## ordered In0.75Al0.25P0.75Sb0.25 (space group Cm)
GFN1-xTB (tight binding) results
average volume per atom: 26.5 Å³ per atom

## ordered Al0.5Ga0.5As (space group Cm)
MACE-MPA-0 (machine-learned potential) results
average volume per atom: 23.6 Å³ per atom

## AlInNSb (space group P3m1)
r2SCAN results
average volume per atom: 21.6 Å³ per atom

## ZrTiGe2O8 (space group Immm)
LDA results
average volume per atom: 10.2 Å³ per atom

## CHf4N4Zr (space group Imm2)
PET-MAD-S 1.6 (machine-learned potential) results
average volume per atom: 11.9 Å³ per atom

## BiSbTe3 (space group P2/m)
PET-OMat-S+D3(BJ) (machine-learned potential) results
average volume per atom: 33.0 Å³ per atom

## ordered BiSbSe1.5Te1.5 (space group Cm)
SevenNet-l3i5+D3(BJ) (machine-learned potential) results
average volume per atom: 30.3 Å³ per atom

## C3HfNb2Ta (space group R3m)
PET-OMAD-S (machine-learned potential) results
average volume per atom: 12.7 Å³ per atom

## ordered CuBr0.75Cl0.25 (space group P-43m)
GFN1-xTB (tight binding) results
average volume per atom: 23.5 Å³ per atom

## MnS2Zn (space group P4/mmm)
PBE results
average volume per atom: 16.8 Å³ per atom

## layered hexagonal AlN (space group P6_3/mmc)
PBEsol results
average volume per atom: 9.9 Å³ per atom
lab value: AlN (P63mc): volume = 10.43 Å³/atom (diffraction)

## CuPt-type In0.5Al0.5P
PBE results
average volume per atom: 23.5 Å³ per atom

## Zn2AlCr3S8 (space group R-3m)
PBE results
average volume per atom: 18.1 Å³ per atom

## CuPt (space group P4mm)
LDA results
average volume per atom: 12.8 Å³ per atom

## BiCd2Ga2S8Sb (space group C2)
PBEsol results
average volume per atom: 24.9 Å³ per atom

## Sn2S3Se (space group Cm)
PET-MAD-S 1.6+D3(BJ) (machine-learned potential) results
average volume per atom: 23.7 Å³ per atom

## FeSi-type RhSn
LDA results
average volume per atom: 16.5 Å³ per atom
lab value: volume = 16.90 Å³/atom (diffraction)

## ordered HgSe0.5Te0.5 (space group P3m1)
Stillinger-Weber (force field) results
average volume per atom: 30.8 Å³ per atom

## Co2PtNiSi4 (space group Pm)
PBE results
average volume per atom: 12.9 Å³ per atom

## ordered CdTe0.5Se0.5 (space group Pmc2_1)
PBEsol results
average volume per atom: 31.2 Å³ per atom

## rhombohedral As
SevenNet-l3i5 (machine-learned potential) results
average volume per atom: 23.4 Å³ per atom
lab value: volume = 21.33 Å³/atom (78 K, diffraction)

## ordered Si0.875Ge0.125 (space group Cm)
PBEsol results
average volume per atom: 20.3 Å³ per atom

## GeOs3RuSn3 (space group P1)
AM05 results
average volume per atom: 16.4 Å³ per atom

## ordered Si2.5Ge0.5N4 (space group I-4)
PET-OMat-S+D3(BJ) (machine-learned potential) results
average volume per atom: 9.9 Å³ per atom

## AsMnO3 (space group R3m)
PBEsol results
average volume per atom: 12.5 Å³ per atom

## ordered MoAs0.5P1.5 (space group Cm)
PBEsol results
average volume per atom: 14.9 Å³ per atom

## ordered W0.5Mo0.5Ge0.5Si1.5 (space group P4mm)
PBEsol results
average volume per atom: 13.7 Å³ per atom

## ordered Sn0.5Si0.5O2 (space group Cmmm)
PBEsol results
average volume per atom: 10.0 Å³ per atom

## MoSi6W2 (space group C2/m)
PBEsol results
average volume per atom: 13.4 Å³ per atom

## NbO4Ti (space group P-42_1m)
PBEsol results
average volume per atom: 11.1 Å³ per atom

## O2Ti(B)
SevenNet-0 (machine-learned potential) results
average volume per atom: 12.2 Å³ per atom
lab value: TiO2 (P42/mnm): volume = 10.41 Å³/atom (diffraction)

## MgCd2HgTe4 (space group Amm2)
PET-OMat-S (machine-learned potential) results
average volume per atom: 36.0 Å³ per atom